Simulation summary

r2SCAN, harmonic predicts that antiperovskite Mg$_{3}$AsN has a min. optical phonon freq. at Γ (DFT-r2SCAN, neg. if imag.) of 141 1/cm, a r2SCAN maximum zone-center phonon frequency without the nonanalytic correction of 560 1/cm, a lowest wavenumber of the cell-doubling phonons calculated with r2SCAN (negative if imaginary) of -49 1/cm, a wavenumber of the largest imaginary mode at the r²SCAN level (written as negative, 0 if absent) of -49 1/cm and an upper limit of the r2SCAN phonon spectrum of 630 1/cm.
r2SCAN gives Ba2Mn2Bi2O [P63/mmc] a flatness of the Wulff construction of 1.
r2SCAN predicts that La$_{2}$Au$_{5}$Sn$_{3}$ [C2/c, No. 15] has an E$_{form}$ of -0.6 eV per atom.
r2SCAN predicts that Ca3Os4Si4 [I-43m] has a cell volume per atom of 19 A^3/atom.
r2SCAN gives mu-Nb$_{7}$Ni$_{6}$ a rigidity modulus of 93 GPa and an E of 243 GPa.
HSE06 predicts that Ba3Lu4O9 [R32] has a calculated direct band gap of 4.72 eV. As measured, Ba3Lu4O9 (R3) has a band gap of 5.64 eV (powder, diffuse reflectance).
r2SCAN+rVV10 gives the (130) surface of Zr4GaC2 [Cmcm] a work function Φ of 3.8 eV.
r2SCAN predicts that the (001) face of LiRh$_{3}$ [Imm2, No. 44] has an E$_{surf}$ of 2.1 J/m^2.
PBEsol gives GdNiBi [F-43m] a maximum local magnetic moment of 6.93 μ_B, a magnetic polarization J of 0.00 T and an energy by which FM order is favored over the best competing order of -5 meV per magnetic atom.
r2SCAN+rVV10 predicts that Ge3Sb4O12 [I-43d] has a ρ$_{calc}$ of 5.23 g/cm^3, an energy relative to the most stable decomposition products of 29 meV/atom and an E$_{coh}$ of 4.66 eV per atom.
r2SCAN predicts that the (11-1) surface of Cd2Zn2Te3Se [C2] has an E$_{surf}$ of 0.3 J/m^2.
r2SCAN gives the (21-31) surface of Zr3O [P6322] an E$_{surf}$ of 1.9 J/m^2.
r2SCAN predicts that LaPdCu [P$\bar{6}$m2, No. 187] has a ρ$_{calc}$ of 7.91 g/cm^3, an energy relative to the most stable decomposition products of 23 meV/atom, an E$_{coh}$ of 4.53 eV per atom and an electronic DOS g(E$_{F}$) of 0.60 per eV per atom.
r2SCAN predicts that InAlN$_{2}$ [Pmc2$_{1}$, No. 26] has an E$_{form}$ of -0.8 eV per atom.
r2SCAN gives Hf$_{5}$CrSb$_{2}$ [I4/mcm, No. 140] a rigidity modulus of 65 GPa and an E of 165 GPa.
r2SCAN+rVV10 gives the neutral Te vacancy in tetragonal AgTmTe2 (remark: 4f moments left out) a total magnetic moment difference (cell with one vacancy minus perfect cell) of 0.00 μ_B.